DFT results

potassium tantalum oxide (K$_2$Ta$_5$O$_9$) (P4/mmm) / r2SCAN meta-GGA / E$_{form}$: -2.6 eV/atom
Mn-Co-Ru compound Mn$_3$CoRu$_9$ (P1) / r2SCAN meta-GGA / E$_{form}$: 0.1 eV/atom
Zr-Al compound Zr$_5$Al$_3$ (I4/mcm) / r2SCAN meta-GGA / E$_{form}$: -0.4 eV/atom [measured: formation enthalpy -384 kJ/mol, or -0.4975 eV/atom (Knudsen effusion)]
chalcopyrite BeSiAs2 (I-42d) / r2SCAN+rVV10 / E$_{form}$: -0.3 eV/atom
silver magnesium bromide (Ag$_2$MgBr$_4$) (I$\bar{4}$2m) / r2SCAN+rVV10 / E$_{form}$: -0.9 eV/atom
monoclinic perovskite BiScO$_3$ / r2SCAN meta-GGA / E$_{form}$: -2.5 eV/atom
MnPd7 (Fm-3m) / r2SCAN meta-GGA / E$_{form}$: -0.2 eV/atom
Zr48Be (P-31m), no spin / r2SCAN meta-GGA / E$_{form}$: 0.0 eV/atom